Calculated properties

Within MACE-MPA-0 (machine-learned potential), Mn6GaSn (P-6m2, #187) is found to have a G_H of 52.60 GPa, an isotropic Young's modulus in the Voigt–Reuss–Hill (VRH) scheme of 126.5 GPa, an elastic tensor component C11 of 165.6 GPa, an elastic tensor component C12 of 62.02 GPa, an elastic tensor component C13 of 13.91 GPa and an elastic tensor component C33 of 139.1 GPa.
ordered Hg0.5Zn0.5Te (R3m, #160) was studied in DFT (r2SCAN), where its G_H equals 18.07 GPa, its isotropic Young's modulus in the Voigt–Reuss–Hill (VRH) scheme equals 47.69 GPa, its elastic tensor component C11 equals 70.53 GPa, its elastic tensor component C12 equals 30.74 GPa and its elastic tensor component C13 equals 28.42 GPa.
Within PET-OMat-S (machine-learned potential), Al6P5As (P3m1) is found to have a G_H of 45.14 GPa, an isotropic Young's modulus in the Voigt–Reuss–Hill (VRH) scheme of 113.7 GPa, an elastic tensor component C11 of 144.6 GPa, an elastic tensor component C12 of 54.77 GPa, an elastic tensor component C13 of 36.72 GPa and an elastic tensor component C33 of 163.4 GPa.
ordered In0.5Ga0.5As (P3m1, #156) (on the lattice of InGaSb2) was studied in PET-OMAD-S (machine-learned potential), where its G_H equals 22.68 GPa, its isotropic Young's modulus in the Voigt–Reuss–Hill (VRH) scheme equals 48.86 GPa, its elastic tensor component C11 equals 50.71 GPa, its elastic tensor component C12 equals 6.91 GPa, its elastic tensor component C13 equals 0.65 GPa and its elastic tensor component C33 equals 55.57 GPa.
Within PET-OMAD-S (machine-learned potential), AlBN2 (P3m1, #156) is found to have a G_H of 136.8 GPa, an isotropic Young's modulus in the Voigt–Reuss–Hill (VRH) scheme of 346.7 GPa, an elastic tensor component C11 of 412.1 GPa, an elastic tensor component C12 of 167.9 GPa, an elastic tensor component C13 of 117.7 GPa and an elastic tensor component C33 of 616.3 GPa.
Within MACE-MPA-0+D3(BJ) (machine-learned potential), ordered AlAs0.5Sb0.5 (R3m, #160) is found to have a G_H of 28.32 GPa, an isotropic Young's modulus in the Voigt–Reuss–Hill (VRH) scheme of 74.86 GPa, an elastic tensor component C11 of 112.5 GPa, an elastic tensor component C12 of 48.04 GPa, an elastic tensor component C13 of 45.61 GPa and an elastic tensor component C33 of 126.5 GPa.
Ca3Ti2SnO9 (Amm2, #38) was studied in MACE-MPA-0 (machine-learned potential), where its G_H equals 32.58 GPa, its isotropic Young's modulus in the Voigt–Reuss–Hill (VRH) scheme equals 87.79 GPa, its Poisson's ratio (Voigt–Reuss–Hill average) equals 0.347, its longitudinal wave velocity of the polycrystalline aggregate equals 6.354 km s⁻¹, its v_t (polycrystal) equals 3.073 km s⁻¹ and its elastic Debye temperature θ_D equals 413.6 K.
Within PBE+D3(BJ), InGaSeTe (P-6m2, #187) is found to have a G_H of 15.72 GPa, an isotropic Young's modulus in the Voigt–Reuss–Hill (VRH) scheme of 39.54 GPa, an elastic tensor component C11 of 67.74 GPa, an elastic tensor component C12 of 19.92 GPa and an elastic tensor component C13 of 11.12 GPa.
In2ScGaO6 (P-6m2, #187) (on the lattice of In2ScAlO6) was studied in DFT (PBEsol), where its G_H equals 68.60 GPa, its isotropic Young's modulus in the Voigt–Reuss–Hill (VRH) scheme equals 184.2 GPa, its elastic tensor component C11 equals 290.7 GPa, its elastic tensor component C12 equals 183.0 GPa and its elastic tensor component C13 equals 130.6 GPa.
Experimentally, Sb2Te3 (R-3m) has a shear modulus of 18 GPa (polycrystal, 300 K, resonant ultrasound) and a Young's modulus of 45 GPa (polycrystal, 300 K, resonant ultrasound). Within PET-OMat-S+D3(BJ) (machine-learned potential), Sb2Te3 (R-3m, #166) is found to have a G_H of 15.49 GPa, an isotropic Young's modulus in the Voigt–Reuss–Hill (VRH) scheme of 38.70 GPa, an elastic tensor component C11 of 54.60 GPa, an elastic tensor component C12 of 12.31 GPa, an elastic tensor component C13 of 19.42 GPa and an elastic tensor component C33 of 28.15 GPa.
Within DFT (PBE), LaCuTi2O6 (P4/mmm, #123) is found to have a G_H of 64.53 GPa, an isotropic Young's modulus in the Voigt–Reuss–Hill (VRH) scheme of 173.4 GPa, an elastic tensor component C11 of 318.2 GPa, an elastic tensor component C12 of 97.39 GPa and an elastic tensor component C13 of 134.6 GPa.
Sr2HfMoN4 (C2/m) was studied in SevenNet-l3i5 (machine-learned potential), where its G_H equals 77.69 GPa and its isotropic Young's modulus in the Voigt–Reuss–Hill (VRH) scheme equals 199.0 GPa.
ScInGa2Se6 (P-3m1, #164) was studied in SevenNet-l3i5 (machine-learned potential), where its G_H equals 9.53 GPa, its isotropic Young's modulus in the Voigt–Reuss–Hill (VRH) scheme equals 25.15 GPa, its elastic tensor component C11 equals 59.18 GPa, its elastic tensor component C12 equals 20.38 GPa, its elastic tensor component C13 equals 10.39 GPa and its elastic tensor component C33 equals 27.58 GPa.
Ti2PdNiSi4 (Pm) was studied in PET-OMat-S (machine-learned potential), where its G_H equals 46.50 GPa, its isotropic Young's modulus in the Voigt–Reuss–Hill (VRH) scheme equals 125.8 GPa, its Poisson's ratio (Voigt–Reuss–Hill average) equals 0.353, its longitudinal wave velocity of the polycrystalline aggregate equals 6.146 km s⁻¹, its v_t (polycrystal) equals 2.928 km s⁻¹ and its elastic Debye temperature θ_D equals 404.2 K.
NiCu2Al2 (R3m) was studied in SevenNet-l3i5 (machine-learned potential), where its G_H equals 46.43 GPa, its isotropic Young's modulus in the Voigt–Reuss–Hill (VRH) scheme equals 126.3 GPa, its elastic tensor component C11 equals 234.8 GPa, its elastic tensor component C12 equals 144.2 GPa, its elastic tensor component C13 equals 94.04 GPa and its elastic tensor component C33 equals 228.8 GPa.
Within MACE-MPA-0 (machine-learned potential), ZrTa5N6 (C2/m, #12) is found to have a G_H of 80.18 GPa, an isotropic Young's modulus in the Voigt–Reuss–Hill (VRH) scheme of 220.0 GPa, a Poisson's ratio (Voigt–Reuss–Hill average) of 0.372, a longitudinal wave velocity of the polycrystalline aggregate of 5.457 km s⁻¹, a v_t (polycrystal) of 2.465 km s⁻¹ and an elastic Debye temperature θ_D of 368.5 K.